Formula & Space group & System & Theory & Remark & Result & measured \\
\hline
La3Ni2N3Sb2 & I4/mmm & - & HSE06 & - & average volume per atom 18.1 Å3/atom & - \\
ErAu2Sn & I4/mmm & - & HSE12s & - & average volume per atom 21.2 Å3/atom & - \\
LaScGa2 & Fm-3m & - & HISS & - & theoretical electronic band gap 0.00 eV & - \\
Ca2IrO4 & Cmmm & neutral Ca_{i} defect, 28-atom supercell & PBEsol & - & density of states within about 0.4 eV of the Fermi energy 0.372 states/eV per atom & - \\
Cd2SeTe & Pmm2 & neutral Va_{Cd} defect (site 3 of 6), pure-element reservoirs, 24-atom supercell & r2SCAN & doubtful: the cell, or its vacuum, may be too small for this result & E_f 2.71 eV & - \\
Sc2Ni6Si & C2/m & (100) surface, 8.3 Å film & BEEF-vdW & - & theoretical electronic band gap 0.00 eV & - \\
Ca3Ga5 & P21/m & - & r2SCAN & - & density of states within about 0.4 eV of the Fermi energy 0.269 states/eV per atom & - \\
Sr3CaIrO6 & R-3c & F_{O} defect, 1/24 substitution & HSE06 & - & net spin magnetization integrated over the cell 3 μ_B; largest on-site spin moment 0.693 μ_B & - \\
CsNa2Bi & R-3m & neutral Ar interstitial, 32-atom cell, from the pure elements & r²SCAN+D4 & - & E_f 0.52 eV & - \\
Ca2LaYGa4Si2Ge2 & C2/m & - & r²SCAN+SOC & - & density of states within about 0.4 eV of the Fermi energy 0.336 states/eV per atom & - \\
BaLa5Sb6 & C2/m & (010) surface, 20.8 Å film & BEEF-vdW & doubtful: the cells may differ in a second way, such as a distortion that only some of them made, so their differences needn't come from the stated change & density of states within about 0.2 eV of the Fermi energy 0.297 states/eV per atom & - \\
Sc4Au3In & R-3m & - & PET-MAD-S 1.6 (machine-learned potential) & - & C44 36.76 GPa; Poisson's ratio (Hill) 0.318; polycrystalline longitudinal sound velocity 4.034 km s⁻¹; shear sound speed (polycrystalline) 2.084 km s⁻¹; θD from elastic constants 255.3 K & - \\
MgAl2GeN4(100) surface & I-42m & t_film = 6.8 Å & LDA & - & work function Φ 6.08 eV & - \\
CoVO4(100) surface & Cmcm & t_film = 8.1 Å & PBEsol & doubtful & largest on-site spin moment 0.609 μ_B & - \\
alpha-Li2IrO3 & C2/m & - & DSH+SOC & - & theoretical widest DOS gap near the Fermi level EF 2.173 eV; theoretical E_gap (HOMO-LUMO) 1.697 eV & band gap 0.34 eV (optical conductivity onset) \\
Pd13B2 & P-1 & Ga_{B} defect, 1/4 substitution & HSE06 & - & energy of substitution 1.02 eV & - \\
FePd5 & - & (010)-oriented film, ≈11-Å-thick layer & PBEsol & - & work function Φ 5.04 eV & - \\
In2Sn(001) surface & C2/m & t_film = 6.5 Å & BEEF-vdW & doubtful: it includes the strain energy of another functional's geometry & E_surf 0.31 J/m^2 & - \\
Ba2IrZnO6 & Fm-3m & - & HSE06 & not the ground state & theoretical widest DOS gap near the Fermi level EF 1.521 eV; theoretical E_gap (HOMO-LUMO) 1.521 eV; largest on-site spin moment 1.409 μ_B & - \\
K3Na3Bi2(11-20) surface & P3m1 & t_film = 5.6 Å & HSEsol & - & theoretical lowest direct bandgap 0.686 eV & - \\
Mg3Y2Si3N8 & Pm & neutral H_{i} defect, 32-atom supercell & r2SCAN & - & largest displacement of a host atom 0.185 Å & - \\
Na2CaGeCl6 & R3 & Se_{Cl} defect (site 1 of 2), 1/24 substitution & HSE06 & - & cell length a 6.981 Å; unit cell dimension c 18.61 Å; average distance from the dopant site to its 4 nearest neighbors 2.791 Å; relative change in volume per atom -0.078 % & - \\
TiCu8 & I4/mmm & - & r2SCAN & - & density of states within about 0.4 eV of the Fermi energy 0.616 states/eV per atom & - \\
Sc2HfRu3 & P4/mmm & - & HSE06 & doubtful: it includes the strain energy of another functional's geometry & heat of formation -0.85 eV atom⁻¹ & - \\